Calculations on Cd6Te5Se in Cm (+1.5% biaxial strain in the (010) plane) with MACE-MPA-0 (machine-learned potential) (remark: without LO-TO splitting) yield a maximum zone-center phonon frequency (no LO-TO splitting) of 155 cm-1. Calculations on rhombohedral La2PtTe in No. 166 with DFT (r2SCAN) (remark: without LO-TO splitting) yield a maximum zone-center phonon frequency (no LO-TO splitting) of 143 cm-1. Calculations on orthorhombic GeSi5C6 in No. 21 with DFT (r2SCAN) (remark: without LO-TO splitting) yield a maximum zone-center phonon frequency (no LO-TO splitting) of 884 cm-1. With DFT-PBEsol, we obtain for rhombohedral SrHfO3 (strontium hafnate) in No. 167 (remark: without LO-TO splitting) a maximum zone-center phonon frequency (no LO-TO splitting) of 812 cm-1. Calculations on zinc blende ZnS in No. 216 with BLYP+D3(BJ) (remark: without LO-TO splitting) yield a maximum zone-center phonon frequency (no LO-TO splitting) of 279 cm-1. In experiments on it, the highest zone-centre phonon is 276.9 cm⁻¹ (inelastic neutron scattering at room temperature). With DFT (r2SCAN), we obtain for rhombohedral LiLa2NbO6 in No. 146 (remark: doubtful; without LO-TO splitting) a maximum zone-center phonon frequency (no LO-TO splitting) of 739 cm-1. With DFT-PBEsol, we obtain for BiSbSe3 in P21/m (remark: without LO-TO splitting) a maximum zone-center phonon frequency (no LO-TO splitting) of 196 cm-1. With SevenNet-l3i5 (machine-learned potential), we obtain for rhombohedral Ni3O8 in No. 148 (remark: not the ground state; without LO-TO splitting) a maximum zone-center phonon frequency (no LO-TO splitting) of 1138 cm-1. With DFT-PBEsol, we obtain for tetragonal Nb2MoCo in No. 123 ([001] axis strained uniaxially by +3.6%) (remark: without LO-TO splitting) a maximum zone-center phonon frequency (no LO-TO splitting) of 234 cm-1. With DFT-PBEsol, we obtain for trigonal AgAlSe2 (silver aluminum selenide) in No. 156 (remark: without LO-TO splitting) a maximum zone-center phonon frequency (no LO-TO splitting) of 360 cm-1. Calculations on tetragonal TaCo2B2 in No. 139 (under biaxial strain of -1.5% in the (110) plane) with DFT-PBEsol (remark: without LO-TO splitting) yield a maximum zone-center phonon frequency (no LO-TO splitting) of 720 cm-1. Calculations on cubic Y2PdAg in No. 225 with MACE-MPA-0 (machine-learned potential) (remark: without LO-TO splitting) yield a maximum zone-center phonon frequency (no LO-TO splitting) of 121 cm-1. Calculations on tetragonal CdAgPt2In2 in No. 115 with DFT-PBEsol (remark: without LO-TO splitting) yield a maximum zone-center phonon frequency (no LO-TO splitting) of 168 cm-1. Calculations on cubic ZrAgAu4 in No. 216 with DFT-PBEsol (remark: without LO-TO splitting) yield a maximum zone-center phonon frequency (no LO-TO splitting) of 258 cm-1. With N12, we obtain for tetragonal Hf2SnSb3 in No. 115 (remark: without LO-TO splitting) a maximum zone-center phonon frequency (no LO-TO splitting) of 213 cm-1. Calculations on rhombohedral Ga2O3 (gallium oxide) in No. 148 with DFT-PBEsol (remark: without LO-TO splitting) yield a maximum zone-center phonon frequency (no LO-TO splitting) of 662 cm-1. Experimentally, Ga2O3 (β, C2/m) has a highest zone-centre phonon of 763 cm⁻¹ (298 K, Ag(10), highest Raman-active mode). With DFT (r2SCAN), we obtain for NbPtCu2 in P4/mmm (remark: without LO-TO splitting) a maximum zone-center phonon frequency (no LO-TO splitting) of 211 cm-1. With r²SCAN+rVV10, we obtain for trigonal Mo2Pt2Se7Te in No. 156 (remark: doubtful: a missing or small moment may come from starting with too little spin, or none; without LO-TO splitting) a maximum zone-center phonon frequency (no LO-TO splitting) of 272 cm-1. Calculations on tetragonal Ca2HgNAs in No. 123 with DFT-PBEsol (remark: without LO-TO splitting) yield a maximum zone-center phonon frequency (no LO-TO splitting) of 527 cm-1. Calculations on rhombohedral Al7P2Bi3Sb2 in No. 160 with DFT-PBEsol (remark: without LO-TO splitting) yield a maximum zone-center phonon frequency (no LO-TO splitting) of 417 cm-1. Calculations on tetragonal CuZnHgBO4 in No. 82 with DFT-PBEsol (remark: without LO-TO splitting) yield a maximum zone-center phonon frequency (no LO-TO splitting) of 842 cm-1. Calculations on tetragonal YLuV2Se8 in No. 82 (under biaxial strain of +0.75% in the (001) plane) with DFT (r2SCAN) (remark: without LO-TO splitting) yield a maximum zone-center phonon frequency (no LO-TO splitting) of 342 cm-1. Calculations on tetragonal AgGaGeS4 (AGGS) in No. 82 with DFT (r2SCAN) (remark: without LO-TO splitting) yield a maximum zone-center phonon frequency (no LO-TO splitting) of 391 cm-1. Calculations on V5Ni in P2/m (+1.5% biaxial strain in the (001) plane) with MEAM (force field) (remark: without LO-TO splitting) yield a maximum zone-center phonon frequency (no LO-TO splitting) of 301 cm-1. Calculations on monoclinic LiGaSTe in No. 9 with DFT (r2SCAN) (remark: without LO-TO splitting) yield a maximum zone-center phonon frequency (no LO-TO splitting) of 367 cm-1. Calculations on ilmenite-type lithium niobate in No. 148 with DFT-PBEsol (remark: without LO-TO splitting) yield a maximum zone-center phonon frequency (no LO-TO splitting) of 774 cm-1. In experiments on LiNbO3 (R-3), the highest zone-centre phonon is 738 cm⁻¹ (powder, Raman scattering). Calculations on trigonal CsIrS2 in No. 164 with hybrid DFT (HSE06) (remark: without LO-TO splitting) yield a maximum zone-center phonon frequency (no LO-TO splitting) of 345 cm-1. Calculations on monoclinic Na2MgZrTe4 in No. 10 with DFT-PBEsol (remark: without LO-TO splitting) yield a maximum zone-center phonon frequency (no LO-TO splitting) of 228 cm-1. With DFT-PBEsol, we obtain for tetragonal LaScGa2 in No. 123 ([001] axis strained uniaxially by -1%) (remark: without LO-TO splitting) a maximum zone-center phonon frequency (no LO-TO splitting) of 202 cm-1. Calculations on orthorhombic Sr2AuSb in No. 38 with DFT (LDA) (remark: without LO-TO splitting) yield a maximum zone-center phonon frequency (no LO-TO splitting) of 153 cm-1. With MACE-MPA-0 (machine-learned potential), we obtain for MgHg4Se2Te3 in R3m (on the lattice of CdHg4Se2Te3) (remark: without LO-TO splitting) a maximum zone-center phonon frequency (no LO-TO splitting) of 242 cm-1. With MACE-MPA-0 (machine-learned potential), we obtain for cubic Ti2WNi in No. 225 (+1.5% [001] uniaxial strain, lateral dimensions fixed) (remark: without LO-TO splitting) a maximum zone-center phonon frequency (no LO-TO splitting) of 191 cm-1.